Computed values

| formula | symmetry | case | method | result | measured |
|---|---|---|---|---|---|
| La2O2Te | I4/mmm | - | HSEsol | formation energy per atom -3.24 eV/atom | - |
| CsBi$_3$Se$_5$ | #62 | - | revTPSS | unit-cell edge length a 23.077 Å; b lattice parameter 4.168 Å; cell length c 12.433 Å | a = 22.74, b = 4.171, c = 12.472 Å (293 K, diffraction, on the paper's own axes) |
| powellite (CaMoO$_4$) | - | - | HSE06+D3 | aggregate shear modulus 42.4 GPa; isotropic modulus of elasticity E 109 GPa; effective isotropic Poisson ratio 0.289; second-order elastic constant C$_{11}$ 158 GPa; second-order elastic constant C$_{12}$ 67.7 GPa; second-order elastic constant C$_{13}$ 49.6 GPa | shear modulus 39.84 GPa (293 K, Hill average from single-crystal elastic constants), Young's modulus 103 GPa, Poisson's ratio 0.29, C11 144.7 GPa (tetragonal, single crystal, 298 K), C12 64.8 GPa (single crystal, 293 K), C13 44.8 GPa (single crystal, 293 K) |
| Cd3As2 | I41/acd | - | PET-MAD (a learned potential that was trained on r2SCAN), at its own relaxed structure and not DFT's | volume 25.8 Å3/atom | volume 25.36 Å³/atom (100 K, diffraction) |
| Sr$_2$SnSe$_5$ | #18 | - | r2SCANh | formation energy per atom -1.40 eV/atom | - |
| LaV2Al20 | Fd-3m | - | B3LYP | formation energy per atom -0.28 eV/atom | - |
| C49 ZrSi$_2$ | - | - | optB88-vdW | unit-cell edge length a 3.712 Å; b lattice parameter 14.955 Å; cell length c 3.681 Å | a = 3.697, b = 14.74, c = 3.666 Å (powder, Debye-Scherrer X-ray diffraction, on the paper's own axes) |
| spinel FeV$_2$O$_4$ | - | - | vdW-DF2 | Fe spin moment 3.16 μB; V spin moment 1.53 μB | ordered moment 0.85 μB (spinel, for V) |
| TbPO4 | I41/amd | - | DFT-LDA | formation energy per atom -3.41 eV/atom | formation enthalpy -1969 kJ/mol (powder, 298.15 K, oxide-melt solution calorimetry) |
| K$_2$FeGe$_3$Se$_8$ | #4 | - | DFT-LDA | formation energy per atom -0.46 eV/atom | - |
| cubic perovskite TlMnCl$_3$ | - | - | r2SCAN, corrected for spin-orbit coupling | formation energy per atom -1.43 eV/atom | - |
| CeRhIn$_5$ | #123 | - | revTPSS | volume 22.7 Å3/atom | - |
| SrGa$_2$S$_4$ | #70 | - | revTPSS | formation energy per atom -1.24 eV/atom | - |
| alpha-Fe$_2$O$_3$ | - | - | optB86b-vdW | second-order elastic constant C$_{33}$ 270 GPa; second-order elastic constant C$_{44}$ 70.3 GPa; second-order elastic constant C$_{66}$ 78.3 GPa | C33 299.2 GPa (single crystal, 298 K, ultrasonic), C44 85.3 GPa (hematite, single crystal, natural crystal, slightly imperfect), C66 93.5 GPa (hematite, single crystal) |
| YbAl2 | Fd-3m | - | vdW-DF2 | volume 21.0 Å3/atom | - |
| linnaeite (Co$_3$S$_4$) | - | - | MACE-MPA-0 (a learned potential that was trained on PBE), at its own relaxed structure and not DFT's | formation energy per atom -0.43 eV/atom | formation enthalpy -359 kJ/mol (cubic, 298 K) |
| rock-salt BaO | - | - | r2SCAN meta-GGA | bulk modulus 76 GPa | bulk modulus 66.2 GPa (6-coordinated) |
| V2AlC MAX phase | P63/mmc | - | vdW-DF2 | volume 12.5 Å3/atom | - |
| delta-TiH$_2$ | - | - | revPBE | net magnetization 0.03 μ_B/atom | - |
| Ruddlesden–Popper Sr$_3$Ti$_2$O$_7$ | #139 | r²SCAN-relaxed geometry | DD-r2SCANH with spin-orbit coupling | calculated E$_{gap}$ 4.08 eV | band gap 3.2 eV (layered perovskite) |
| zvyagintsevite (Pd$_3$Pb) | - | - | r2SCAN, corrected for spin-orbit coupling | formation energy per atom -0.29 eV/atom | formation enthalpy -118 kJ/mol, or -0.307 eV per atom (give or take 0.032, by direct synthesis calorimetry) |
| Pd$_2$Al | #62 | - | r2SCAN+D3 | volume 14.1 Å3/atom | - |
| Cs2ZnGe3Se8 | P212121 | - | vdW-DF3-opt2 | calculated E$_{gap}$ 1.12 eV | band gap 2.31 eV (orthorhombic) |
| TbN | Fm-3m | - | SCAN | volume 14.8 Å3/atom | volume 15.01 Å³/atom (diffraction) |